| compound | space group | case | theory | remark | result | measured |
|---|---|---|---|---|---|---|
| (100) Ta6Mo5Ir surface | Immm | - | DFT (r2SCAN) | - | surface energy σ 2.98 J m⁻² | - |
| TiVO3 | R-3 | - | r2SCAN+U | - | average volume per atom 10.5 Å³ per atom | - |
| irarsite (IrAsS) | P213 | - | r2SCAN, without spin-orbit coupling, averaged at 300 K, over all directions | - | average hole effective mass 0.628 mₑ | - |
| Cd4Te2SeS | I-4 | temperature: 300 | Boltzmann equation in r2SCAN+rVV10 | - | isotropically averaged lattice contribution to the thermal conductivity at room temperature (vdW-corrected r2SCAN) 3.68 W m-1 K-1; lowest directional κL at room temperature (r2SCAN, phonon BTE) 3.68 W m-1 K-1; r2SCAN Boltzmann-transport lattice thermal conductivity anisotropy (highest/lowest direction) at room temperature 1.00; average phonon linewidth-to-frequency ratio at room temperature from the Boltzmann transport equation with r2SCAN 2.75 %; ratio of coherence conductivity κc to total lattice thermal conductivity κL at room temperature (BTE with the r2SCAN functional) 2.55 % | - |
| MgMnTe2 | P-4m2 | - | derived from displacements and Berry phases for the dielectric response (r2SCAN) | - | ω_min of the polar optical modes 182 cm^-1 | - |
| FeCrTeO6 | P42nm | - | Boltzmann equation in r2SCAN+U | - | relative contribution of phonon coherences to the lattice thermal conductivity at room temperature (BTE, r2SCAN+U) 1.35 %; mean phonon Γ/ω (r2SCAN+U, 300 K) 0.8 % | - |
| Ta3Re | Fm-3m | - | DFT (r2SCAN) | - | K0 250 GPa | - |
| silicon monotelluride (SiTe) | R3m | - | r2SCAN+rVV10 | - | density 5.22 g/cm^3; energy relative to competing phases 316 meV atom⁻¹; E_coh 3.43 eV per atom | - |
| sulvanite-type Cu3VTe4 | P-43m | (211) surface | r2SCAN+rVV10 | may be polar | surface energy σ 0.72 J m⁻² | - |
| FeSi-type osmium monosilicide | P2_13 | - | time-dependent r2SCAN | - | energy loss at the strongest EEL peak by time-dependent density functional theory 24.8 eV | - |
| TlWSbO6 | Ima2 | - | G0W0 from r2SCAN (with r2SCAN's spin-orbit coupling added) | - | minimum vertical band gap from one-shot GW with spin-orbit coupling 4.96 eV; theoretical G0W0+SOC direct–fundamental gap difference 0.16 eV | - |
| (100) Pb7SnTe8 surface | Fm-3m | - | r2SCAN+rVV10 | - | surface energy σ 0.35 J m⁻² | - |
| Cu4TiTe4 | P-43m | temperature: 300 | DFT (r2SCAN) | - | lattice thermal conductivity along the most conductive direction at room temperature (BTE, r2SCAN) 5.05 W m-1 K-1; direction-averaged phonon thermal conductivity of the isotopically pure crystal at room temperature from the Boltzmann transport equation with r2SCAN 5.10 W m-1 K-1; four-phonon scattering fraction for heat-carrying modes at room temperature from the Boltzmann transport equation with r2SCAN 11.8 %; phonon MFP at 50% of cumulative κL at room temperature from the Boltzmann transport equation with r2SCAN 139.8 nm; lattice thermal conductivity κa at room temperature from r2SCAN BTE calculations 5.05 W m-1 K-1; lattice thermal conductivity along the b axis at room temperature (BTE, r2SCAN) 5.05 W m-1 K-1 | - |
| CsCdP | P6_3/mmc | - | hybrid DFT (HSE06) | - | theoretical band gap 0.97 eV | - |
| HgCd4 | I4/mmm | - | DFT (r2SCAN) | - | average interband ε2 from 800 to 2500 nm 29.4; average 700–1350 nm optical absorption per particle volume for a small spherical nanoparticle in water 2.6 μm² per μm³; average 400–700 nm optical absorption per particle volume for a small spherical nanoparticle in water 5.7 μm² per μm³ | - |
| Hf2TaMn3 | P-3m1 | - | DFT-PBEsol | - | magnetic moment per atom 0.00 μB per atom | - |
| AlSiSe | R-3m | - | r2SCAN+D4 | - | density 3.16 g/cm^3; energy relative to competing phases -21 meV atom⁻¹ | - |
| Fe2C | Pnnm | - | Meep, on r2SCAN+rVV10 | - | WGP ER (λ = 193 nm) 21.2 dB; WGP transmittance at 193 nm 34 % | - |
| NaCl-type protactinium nitride | - | - | r2SCAN+rVV10 | - | magnetic moment per atom 0.00 μB per atom | - |
| Zn3Al2S6 | R3 | (11-23) surface | DFT (r2SCAN) | - | surface energy σ 0.63 J m⁻² | - |
| LaZnAl | C2/m | - | DFT-PBEsol | - | resistivity of a square wire of width 8 nm at room temperature 66.9 micro-ohm cm | - |
| LuWO4 | P2/c | - | r2SCANh | - | theoretical Eg (direct) 1.43 eV; density 10.01 g/cm^3; energy relative to competing phases 55 meV atom⁻¹ | - |
| MnOs | Pmma | - | DFT (r2SCAN) | - | G-modulus 115 GPa; Young modulus 291 GPa | - |
| MgZn3Te4 | I-42m | - | DFT (r2SCAN) | - | K0 46 GPa | - |
| (010) ZnBe2Te3 surface | Cc | - | DFT (r2SCAN) | - | surface energy σ 0.38 J m⁻² | - |
| SrIn2 | P6_3/mmc | - | optB86b-vdW | - | average volume per atom 29.2 Å³ per atom | - |
| (001) Ta3Pt4 surface | I4/mmm | - | DFT (r2SCAN) | - | surface energy σ 2.30 J m⁻² | - |
| rock-salt strontium sulphide | - | - | r2SCAN+rVV10 | - | average volume per atom 27.2 Å³ per atom | volume = 27.14 Å³/atom (diffraction) |
| Pr12Ni6Ge | Im-3 | - | DFT (r2SCAN) | - | density 6.90 g/cm^3; energy relative to competing phases 28 meV atom⁻¹; DOS at the Fermi level 1.00 per eV per atom | - |
| Ba3Zr2O7 | I4/mmm | - | r2SCAN0 | - | formation enthalpy -3.52 eV per atom | - |
| Hf2TiO6 | Pbcn | (010) surface | r2SCAN+rVV10 | - | surface energy σ 1.51 J m⁻² | - |
| orthorhombic indium vanadate | - | - | r2SCANh | - | average volume per atom 13.4 Å³ per atom | volume = 13.53 Å³/atom (diffraction) |